Calculated properties

| formula | symmetry | case | method | remark | electron affinity χ [eV] | experimental value |
|---|---|---|---|---|---|---|
| alumotantite (TaAlO4) | - | (010) surface plane, slab thickness = 11.4 Å | PBE0@PBE | - | 2.66 | - |
| GaAl5Se4S2 | - | ultrathin sheet | PBE0@PBE | doubtful | 3.48 | - |
| HfSnO3 | R-3, No. 148 | ultrathin sheet, 1L | LDA | - | 2.14 | - |
| BiSnSbTe4 | R3m, No. 160 | ultrathin sheet, 1L | SCAN | - | 4.34 | - |
| ZrNCl | - | ultrathin sheet | PBEsol | - | 4.69 | - |
| orthorhombic perovskite AlScO3 | - | (001) surface plane, slab thickness = 5.0 Å | PBE | - | 2.81 | - |
| CuPt-ordered GaInAs2 | - | (11-20) surface plane, slab thickness = 12.5 Å | r2SCAN+D4 | - | 4.05 | - |
| hexagonal Na3Sb | P63/mmc | (10-11) surface, 8.3 Å film | PBEsol | - | 2.46 | Na3Sb (P63/mmc): electron affinity 2.1 eV |
| BiSi2NbO8 | I-4m2, No. 119 | (100) surface plane, slab thickness = 6.9 Å | PBE | - | 4.50 | - |
| TiSnPb2O6 | I4/m, No. 87 | (100) surface plane, slab thickness = 8.5 Å | PBE | - | 4.10 | - |
| corundum-type In2O3 | - | (0001) surface plane, slab thickness = 7.3 Å | r2SCAN | - | 4.62 | In2O3 (Ia-3): electron affinity 4.5 eV |
| c-BP | - | (110) surface plane, slab thickness = 14.4 Å | PBEsol | - | 5.23 | - |
| B4 ZnO | - | (10-10) surface plane, slab thickness = 11.4 Å | PBE | - | 4.87 | electron affinity 4.6 eV ((10-10) face) |
| rocksalt MgSe | - | (110) surface plane, slab thickness = 7.8 Å | PBEsol | - | 4.09 | - |
| BiNaS2 | R-3m, No. 166 | (11-20) surface plane, slab thickness = 4.1 Å | HSE06@PBE | - | 2.38 | - |
| AlOF | Pmmn, No. 59 | ultrathin sheet, 3-layer slab | r2SCAN+D4 | - | 1.95 | - |
| zincblende GaP | - | (110) surface plane, slab thickness = 7.8 Å | HSE06@PBE | - | 3.86 | electron affinity 3.74 eV ((110) face, photoemission ionisation energy less the band gap) |
| BiSbSeTe2 | R3m, No. 160 | ultrathin sheet, 3-layer slab | HSE06@PBE | doubtful | 4.08 | - |
| chalcopyrite ZnGeP2 | I-42d, No. 122 | (110) surface plane, slab thickness = 3.9 Å | PBE+D3 | - | 4.34 | ZnGeP2 (I-42d): electron affinity 3.58 eV |
| Ga3InSe4 | Cm, No. 8 | ultrathin sheet, 1L | rev-vdW-DF2 | doubtful | 4.43 | - |
| M'-TaYO4 | P2/c, No. 13 | (010) surface plane, slab thickness = 10.8 Å | PBE | - | 3.48 | - |
| ZnZrO3 | R3c | (11-20) surface, 5.3 Å film | revPBE | - | 2.89 | - |
| diamond-cubic Ge | Fd-3m, No. 227 | (001) surface plane, slab thickness 8.5 Å, H-passivated | LDA | - | 3.61 | - |
| Al2NP | P3m1, No. 156 | (11-20) surface plane, slab thickness = 8.7 Å | BLYP | - | 3.62 | - |